{"formula": "Ag1 Li1 Mg2", "sg": "Fm-3m, #225", "case": "+1.5% uniaxial strain along [111]", "xc": "MACE-MPA-0 (machine-learned potential)", "cell volume per atom [A^3/atom]": 18.8}
{"formula": "ordered BiBr0.5I0.5Cl2", "case": "two-dimensional (2D) nanosheet", "xc": "PBE", "hole effective mass m_h* harmonically averaged over directions [m0]": 2.828}
{"formula": "ordered SrHf0.5Ti0.5O3", "sg": "Amm2, #38", "case": "-1.2% uniaxial strain along [100]", "xc": "r²SCAN", "lattice parameter a [Å]": 7.865, "lattice parameter b [Å]": 5.729, "c-axis length [Å]": 5.764, "crystallographic density D_x [g/cm^3]": 6.363, "average distance from each atom to its closest neighbor [Å]": 2.082, "d_min(Sr–first shell) [Å]": 2.680}
{"formula": "Mg1 O1", "sg": "Fm-3m, #225", "case": "+1.2% biaxial strain in the (001) plane", "xc": "PBE", "cell volume per atom [A^3/atom]": 9.7, "lab value": "unstrained Mg1 O1 (Fm-3m): volume = 9.35 Å³/atom (300 K, diffraction)"}
{"formula": "rhombohedral KNbO3", "sg": "R3m", "case": "+1.6% biaxial strain in the (0001) plane", "xc": "PBE", "total energy per atom referenced to zero strain [meV/atom]": 4.584, "average in-plane stress (σ_xx + σ_yy)/2 (tensile > 0) [GPa]": 3.581}
{"formula": "hexagonal PtPb", "xc": "r²SCAN", "remark": "doubtful", "⟨v_F⟩ [10⁵ m/s]": 8.836}
{"formula": "Mo1 Ta1 Te4", "case": "two-dimensional (2D) nanosheet", "xc": "PBE", "workfunction [eV]": 4.96}
{"formula": "Ag2 Hg1 Ni1", "sg": "C2/m, #12", "case": "+1.6% biaxial strain in the (100) plane", "xc": "PBE", "electronic density of states near the Fermi level (within about 0.2 eV) [states/eV per atom]": 0.490, "⟨v_F⟩ [10⁵ m/s]": 6.246, "total energy per atom referenced to zero strain [meV/atom]": 3.485, "average in-plane stress (σ_xx + σ_yy)/2 (tensile > 0) [GPa]": 2.011}
{"formula": "Mg1 O2 Pb1", "case": "two-dimensional (2D) nanosheet, -1.5% biaxial strain in its plane", "xc": "RPBE", "remark": "doubtful", "electron affinity [eV]": 1.51}
{"formula": "ordered In0.25Al0.75N", "sg": "P3m1, #156", "case": "at 10 GPa", "xc": "PBEsol", "lowest zone-center optical phonon frequency (negative if imaginary) [1/cm]": 89.96, "average electronic part of the relative permittivity": 5.238, "static refractive index n(0) averaged over directions": 2.289}
{"formula": "NaGa4", "sg": "I4/mmm", "case": "+1% uniaxial strain along [001]", "xc": "PBEsol", "remark": "doubtful", "c-axis length [Å]": 11.33, "d_min(Ga–first shell) [Å]": 2.505, "lab value": "unstrained NaGa4 (I4/mmm): a = 4.223, c = 11.19 Å (diffraction)"}
{"formula": "Cu3Au-type Pt3Ge", "xc": "SCAN", "cell volume per atom [A^3/atom]": 14.7}
{"formula": "Lu2 O2 S1", "sg": "P-3m1, #164", "xc": "PBEsol", "calculated minimum direct band gap [eV]": 3.046, "lab value": "band gap = 4.48 eV (powder, diffuse reflectance)"}
{"formula": "HfZr2VN2", "sg": "Amm2", "xc": "PBEsol", "electronic density of states near the Fermi level (within about 0.2 eV) [states/eV per atom]": 0.525}
{"formula": "P1 Ta1", "sg": "I4_1md, #109", "case": "-1.6% uniaxial strain along [100]", "xc": "r²SCAN", "lowest zone-center optical phonon frequency (negative if imaginary) [1/cm]": 141.2}
{"formula": "ordered PbS0.5Se0.5", "sg": "R-3m, #166", "case": "+0.5% biaxial strain in the (0001) plane", "xc": "r²SCAN", "remark": "without LO-TO splitting", "ω_max(Γ) [1/cm]": 189}
{"formula": "WMo3S3Te5", "sg": "Pm", "xc": "r²SCAN", "remark": "doubtful", "average electron effective mass [m0]": 0.62}
{"formula": "Te", "sg": "Pm-3m, #221", "case": "started as Pmma", "xc": "LDA", "cell volume per atom [A^3/atom]": 31.4, "lab value": "Te (P3121): volume = 33.94 Å³/atom (diffraction)"}
{"formula": "Pt1 S4 Ti1", "sg": "C2/m, #12", "xc": "r2SCAN+rVV10", "⟨d_NN⟩ (Ti site, 6-fold coordination) [Å]": 2.433}
{"formula": "TaNb3As2P2", "sg": "Cm", "xc": "PBE", "cell volume per atom [A^3/atom]": 16.8}
{"formula": "cubic PbTiO3", "sg": "Pm-3m", "xc": "r²SCAN", "Hill-averaged Poisson ratio": 0.273, "longitudinal acoustic velocity (polycrystalline average) [km s⁻¹]": 6.324, "S-wave velocity of the polycrystalline material [km s⁻¹]": 3.534, "Θ_D (elastic) [K]": 509.1, "lab value": "PbTiO3 (phase not stated): Poisson's ratio = 0.2 (approximate, ceramic with PbTiO3 main phase); PbTiO3 (P4mm): Debye temperature = 337 K (polycrystal, calorimetric, specific heat)"}
{"formula": "cubic AlLaO3", "sg": "Pm-3m, #221", "xc": "HSE06", "calculated minimum direct band gap [eV]": 5.048, "lab value": "AlLaO3 (R-3c): band gap = 5.6 eV (single crystal, optical measurement)"}
{"formula": "Al1 Lu2 Mn1 O6", "sg": "P4/mmm, #123", "xc": "PET-OMat-S (machine-learned potential)", "remark": "without LO-TO splitting", "ω_max(Γ) [1/cm]": 805}
{"formula": "SnHgSeTe", "case": "sheet, +1.5% biaxial strain in its plane", "xc": "PBE", "remark": "doubtful", "valence band maximum below the vacuum level [eV]": 4.82}
{"formula": "Fe1 Ni1", "sg": "Pm-3m, #221", "xc": "PBEsol", "remark": "without LO-TO splitting", "ω_max(Γ) [1/cm]": 215}
{"formula": "Co7 Rh1", "sg": "Fmmm, #69", "xc": "rev-vdW-DF2", "electronic density of states near the Fermi level (within about 0.2 eV) [states/eV per atom]": 1.257, "spin polarisation near the Fermi level [%]": -58.49, "largest local magnetic moment (spin contribution) [μ_B]": 1.685}
{"formula": "HfZrO4", "sg": "P-4m2", "case": "-1.6% uniaxial strain along [110]", "xc": "PBE", "remark": "without LO-TO splitting", "ω_max(Γ) [1/cm]": 654}
{"formula": "PbBe3O4", "sg": "P-62c", "xc": "r²SCAN", "average electron effective mass [m0]": 1.84}
{"formula": "D022 TaAl3", "sg": "I4/mmm, #139", "case": "at 8 GPa", "xc": "EAM (force field)", "cell volume per atom [A^3/atom]": 15.7, "lab value": "TaAl3 (I4/mmm) at ambient pressure: volume = 15.75 Å³/atom (293 K, diffraction)"}
{"formula": "Hf1 Mo4 Nb1 Ta2", "sg": "P4/mmm, #123", "xc": "SevenNet-0 (machine-learned potential)", "cell volume per atom [A^3/atom]": 17.3}
{"formula": "antifluorite Rb2S", "xc": "PET-OMAD-S (machine-learned potential)", "formation energy from the elements [eV atom⁻¹]": -1.04, "lab value": "formation enthalpy = -83.2 kcal/mol (298 K)"}
{"formula": "CaMnBi2", "sg": "P4/nmm", "case": "-2% biaxial strain in the (110) plane", "xc": "PET-OMat-S (machine-learned potential)", "cell volume per atom [A^3/atom]": 27.2, "lab value": "unstrained CaMnBi2 (P4/nmm): volume = 28.05 Å³/atom (diffraction)"}